Computed values

Crystal & Space group & System & Method & Remark & Result & experiment \\
\hline
gallium monotelluride & - & sheet & PW91 & - & ionization energy 5.3 eV & - \\
SnGeSSe$_{3}$ & P3m1 & -1% uniaxial strain along [1-100] & r²SCAN+D3(BJ) & - & calculated band gap 0.2 eV & - \\
Ga4TeSe2S & P3m1 & +1% uniaxial strain along [11-20] & PBE0@PBE & - & calculated band gap 1.6 eV & - \\
La$_{2}$Ru$_{6}$InSi$_{3}$ & Pmm2 & +3% uniaxial strain along [001], other dimensions held & PBEsol & - & density of states within about 0.4 eV of the Fermi level 0.836 states/eV per atom; uniaxial stress, positive in tension 4.705 GPa & - \\
tungstia & Pm$\bar{3}$m & -1% uniaxial strain along [001] & GW (G0W0 from LDA) & - & calculated band gap 1.2 eV & unstrained WO3 (phase not stated): band gap 2.8 eV (orthorhombic) \\
bismuth oxytelluride & R3m & at 2 GPa & rev-vdW-DF2 & - & lattice constant a 3.837 Å; lattice constant c 24.30 Å; density 9.287 g/cm³; mean distance to the nearest neighbour 2.561 Å; shortest distance from Te to its first shell of neighbours 2.966 Å; longest distance from Te to its first shell of neighbours 2.966 Å & - \\
beryllium monoxide & F$\bar{4}$3m & - & RPBE & - & calculated smallest direct gap 7.062 eV & BeO (wurtzite, P63mc): band gap 10.6 eV \\
Si$_{2}$CSn & Pmm2 & at 6 GPa & PBE & - & longest distance from C to its first shell of neighbours 1.888 Å; change in volume -5.389 % & - \\
TaNbN$_{2}$ & C2/m & at 1.5 GPa & PBEsol & - & density of states within about 0.2 eV of the Fermi level 0.322 states/eV per atom & - \\
Ag$_{2}$B$_{3}$ & P6$_{3}$/mmc & - & PBE & - & formation energy 0.8 eV per atom & - \\
Co$_{3}$PtNi$_{4}$Si$_{4}$ & Pm & +3.6% shear strain between [010] and [100] & PBE & - & calculated band gap 0.0 eV & - \\
AgGaSeTe & - & sheet, on the lattice of InGaSeTe & HSE06 & doubtful: this k-mesh is coarse for a metal & work function 5.4 eV & - \\
MoSTe & - & sheet & PW91+SOC & doubtful & ionization energy 4.4 eV & - \\
SnSi$_{5}$ & I$\bar{4}$m2 & - & HSE06@PBE & - & calculated smallest direct gap 0.852 eV & - \\
Os & P63/mmc & at 6 GPa & PBE & - & volume 14 Å³ per atom & Os (P63/mmc) at ambient pressure: volume 13.99 Å³/atom (diffraction) \\
CoNi$_{3}$Mn$_{4}$O$_{12}$ & C2/m & - & PBE+U & - & volume 10 Å³ per atom & - \\